DFT results

Compound, Space group, System, Method, Remark, Result, measured
nickeline (nickel arsenide), -, -2.4% biaxial strain parallel to (0001), SevenNet-0 (machine-learned potential), without LO-TO splitting, highest phonon wavenumber at q = 0 (without LO–TO splitting) 200 cm^-1, -
ZrPI, -, sheet, PET-MAD-S 1.6 (machine-learned potential), -, minimum optical phonon frequency ω_min at the Γ point (imaginary modes negative) 82.43 cm^-1, -
InZr2C, "P6_3/mmc, no. 194", lattice fixed to that of Ti2InC, PBEsol, -, "near-Fermi-level density of states (DOS, window half-width ≈ 0.2 eV) 0.328 states/eV per atom", -
CuAl, "P4/mmm, no. 123", -, PBEsol, -, "near-Fermi-level density of states (DOS, window half-width ≈ 0.2 eV) 0.316 states/eV per atom; average Fermi velocity 9.128 10⁵ m/s", -
ordered HgS0.5Se0.5, "P-4m2, no. 115", -, WC, -, average volume per atom 27.4 A^3/atom, -
PtSSe, "C2/m, no. 12", -2.4% biaxial strain parallel to (001), LDA, doubtful, "near-Fermi-level density of states (DOS, window half-width ≈ 0.2 eV) 0.193 states/eV per atom", -
ordered In0.5Ga0.5P0.5As0.5, "I2_12_12_1, no. 24", uniaxial [010] strain of -1.5%, SevenNet-0 (machine-learned potential), -, E(ε) − E(0) 0.968 meV/atom; longitudinal stress in uniaxial tension (+) or compression (−) -0.818 GPa, -
3C-SiC, F-43m, -0.5% uniaxial strain along [001], vdW-DF-cx, -, average volume per atom 10.5 A^3/atom, unstrained SiC (F-43m): volume = 10.35 Å³/atom (diffraction)
TaSi3C2Ge2, "P3m1, no. 156", -, GFN1-xTB (tight binding), -, elastic modulus C33 226.5 GPa; elastic modulus C44 21.89 GPa; ν (Hill average) 0.379; polycrystalline P-wave velocity 5.039 km/s; vt (polycrystal) 2.227 km/s; elastic Debye temperature θD 294.6 K, -
AlGa2N3, "P3m1, no. 156", +3% biaxial strain parallel to (0001), PBEsol, -, average volume per atom 11.6 A^3/atom, -
C2Si3O10, "C2, no. 5", -, MACE-MPA-0 (machine-learned potential), without LO-TO splitting, highest phonon wavenumber at q = 0 (without LO–TO splitting) 1184 cm^-1, -
Ti6CP5, "P2/m, no. 10", -, PBEsol, -, crystal density 4.441 g/cm3; average nearest-neighbour interatomic distance 2.331 Å; unit-cell edge length a 5.992 Å; lattice constant b 3.384 Å; c-axis length 8.373 Å; conventional unit-cell parameter β 90.55 deg, -
Cd3SeTe2, P3m1, at 6 GPa, PBE+D3, without LO-TO splitting, highest phonon wavenumber at q = 0 (without LO–TO splitting) 213 cm^-1, -
TiSi3O8, "P3, no. 143", -, LDA, -, calculated direct band gap 4.419 eV, -
Ge3As4, "I-43d, no. 220", -, r2SCAN, -, formation energy 0.17 eV per atom, -
Rb2AgTiF6, Fm-3m, -, r2SCAN+rVV10, -, magnetic moment 0.10 μB per atom, -
TiMnSi2, P21, -, PBEsol, -, formation energy -0.53 eV per atom, -
ordered Hf0.75Zr0.25O2, "Cmmm, no. 65", at 10 GPa, PBEsol, -, average volume per atom 10.3 A^3/atom, -
Fe7Ge4, "P-6m2, no. 187", -0.5% biaxial strain parallel to (11-20), CHGNet 0.3.0 (machine-learned potential), -, average volume per atom 12.9 A^3/atom, -
MoSeTe, -, "sheet, +0.75% biaxial strain in its plane", PBEsol, doubtful, electron affinity χ 4.85 eV, -
epsilon-zirconium dihydride, "I4/mmm, no. 139", -, PBEsol, -, formation energy -0.67 eV per atom, "formation enthalpy = -40.4 kcal/mol (single crystal, 298.15 K)"
rock-salt CaSe, Fm-3m, -, SevenNet-0+D3(BJ) (machine-learned potential), -, average volume per atom 25.3 A^3/atom, -
Ga4PNSb2, "I-4, no. 82", -, LDA, -, crystal density 5.792 g/cm3; average nearest-neighbour interatomic distance 2.184 Å; unit-cell edge length a 5.527 Å; c-axis length 10.65 Å; average distance from the N site to its 4 nearest neighbors 1.978 Å, -
cristobalite-type boron phosphate, -, -, MACE-MPA-0+D3(BJ) (machine-learned potential), -, minimum optical phonon frequency ω_min at the Γ point (imaginary modes negative) 226.3 cm^-1, -
SnIn2Au2Sb, "Pmm2, no. 25", -, PBEsol, -, unit-cell edge length a 4.692 Å; lattice constant b 4.734 Å; c-axis length 13.13 Å; crystal density 9.836 g/cm3; average nearest-neighbour interatomic distance 2.857 Å, -
ordered In0.75Al0.25As, "R3m, no. 160", -1.6% biaxial strain parallel to (0001), PBEsol, doubtful: the gap is so narrow that the bands may be crossed or inverted, calculated direct band gap 0.035 eV, -
Cr2BaF8, "I422, no. 97", -, PBE+U, -, formation energy -3.14 eV per atom, -
ordered NiGe0.25Si0.75, "Pm, no. 6", +1.5% biaxial strain parallel to (001), PBE, -, "near-Fermi-level density of states (DOS, window half-width ≈ 0.2 eV) 0.270 states/eV per atom; E(ε) − E(0) 4.881 meV/atom; average in-plane stress (tensile positive) 3.974 GPa", -
SnSi4C5, Imm2, -1% biaxial strain in the (001) plane, HSE06@PBE, -, calculated energy band gap 1.59 eV, -
alpha-pentatantalum trisilicide, "I4/mcm, no. 140", -, r2SCAN, -, "near-Fermi-level density of states (DOS, window half-width ≈ 0.4 eV) 0.351 states/eV per atom", -
ordered Si0.5Sn0.5, "P3m1, no. 156", -1.5% biaxial strain parallel to (0001), PBE, -, average volume per atom 27.2 A^3/atom, -
ordered In0.25Al0.75P0.5As0.5, "Pmm2, no. 25", -, PBEsol+D3, -, conduction-band effective mass 0.32 m_e, -